TlGaPAs (space group I-4m2) / PBEsol+D3 / computed band gap E<sub>g</sub>: 0.00 eV
lead bismuth tantalum oxide Pb<sub>2</sub>BiTaO<sub>6</sub> (space group Pmm2, #25) / r2SCAN+rVV10 (remark: doubtful: it includes the strain energy of another functional's geometry) / formation energy from the elements: -1.93 eV atom⁻¹
ScGe<sub>2</sub>SbTe<sub>5</sub> (space group P3m1, #156) / rev-vdW-DF2 / a: 4.215 Å / lattice parameter c: 17.04 Å / ρ<sub>calc</sub>: 6.016 g cm⁻³ / mean distance to the closest neighbouring atom: 2.929 Å / minimum first-shell distance around Sc: 2.889 Å / longest Sc bond length in the first coordination shell: 3.012 Å
CSi<sub>3</sub> (space group P-4m2, #115) / GFN1-xTB (tight binding) / average volume per atom: 16.0 Å3/atom
Au6CSi2 (space group P-62m) / PET-OMat-S (machine-learned potential) / average volume per atom: 17.4 Å3/atom
Hg<sub>2</sub>Zn<sub>2</sub>S<sub>3</sub>Se (space group P3m1, #156) / HSE / computed direct band gap: 0.885 eV
GeTi<sub>2</sub>O<sub>6</sub> (space group C2, #5) / rigid-ion Morse (force field) (remark: doubtful) / lowest q = 0 optical phonon frequency ν<sub>opt</sub> (minus sign if imaginary): 14.01 cm^-1
zirconium titanium selenide ZrTiSe<sub>4</sub> (space group P-4m2, #115), at 3 gigapascals / GGA-PBEsol / (V − V<sub>0</sub>)/V<sub>0</sub>: -3.201 %
TiTaSi4 (space group Amm2) / PET-OMAD-S (machine-learned potential) / average volume per atom: 14.2 Å3/atom
lithium lead hafnium selenide Li<sub>2</sub>PbHfSe<sub>4</sub> (space group Pmm2, #25) / revPBE (remark: doubtful: it includes the strain energy of another functional's geometry) / formation energy from the elements: -0.98 eV atom⁻¹
zinc-blende GeC (space group F-43m), +2% biaxial strain in the (001) plane / MACE-MPA-0 (machine-learned potential) / E<sub>strained</sub> − E<sub>unstrained</sub>: 8.769 meV/atom / average in-plane stress (tensile positive): 5.607 GPa
zinc-blende AlN, +1% (111) biaxial strain / MACE-MPA-0+D3(BJ) (machine-learned potential) / E<sub>strained</sub> − E<sub>unstrained</sub>: 3.174 meV/atom / average in-plane stress (tensile positive): 4.760 GPa
tetragonal PbTiO<sub>3</sub> (space group P4mm, #99), +3% strain applied along the [110] axis / GW (G0W0@LDA) / computed direct band gap: 3.322 eV
palladium bismuth antimonide Pd<sub>2</sub>BiSb (space group P-6m2, #187) / GGA-PBE / computed band gap E<sub>g</sub>: 0.00 eV
Ag (space group Fm-3m, #225), -2% strain applied along the [001] axis / PET-OMat-S (machine-learned potential) / average volume per atom: 17.8 Å3/atom [measured: unstrained Ag (Fm-3m): volume 17.05 Å³/atom (293 K, diffraction)]
Sc2GeSiO7 (space group Cm) / GGA-PBEsol (remark: doubtful) / electron effective mass: 2.40 m0
thallium copper tantalum sulfide TlCu<sub>2</sub>TaS<sub>4</sub> (space group Ama2, #40) / GGA-PBEsol (remark: doubtful) / electron effective mass: 1.14 m0
zinc tin lead bromide ZnSnPbBr<sub>6</sub> (space group P312, #149), at 8 gigapascals / r²SCAN / computed direct band gap: 1.089 eV
RbNaGeF<sub>6</sub> (space group P3m1, #156) / vdW-DF / average volume per atom: 16.4 Å3/atom
magnesium zinc selenide MgZnSe<sub>2</sub> (space group P3m1, #156), +1.6% (0001) biaxial strain / GGA-PBE (remark: without LO-TO splitting) / maximum zone-center phonon frequency (no LO-TO splitting): 274 cm^-1
cadmium mercury zinc sulfide CdHgZnS<sub>3</sub> (space group P3m1, #156) / GGA-PBE / lowest q = 0 optical phonon frequency ν<sub>opt</sub> (minus sign if imaginary): 27.61 cm^-1
YLuSi2O7 (space group C2/m) / GGA-PBEsol / m<sub>h</sub>* (harmonic average over directions): 2.677 m0
TaWSe4 (space group C2/m), -1.5% biaxial strain in the (100) plane / optB88-vdW (remark: doubtful) / average DOS within approximately ±0.4 eV of the Fermi level: 0.460 states/eV per atom
indium gallium aluminum antimonide InGaAlSb<sub>3</sub> (space group P3m1, #156) / PET-OMat-S (machine-learned potential) / incompressibility: 42 GPa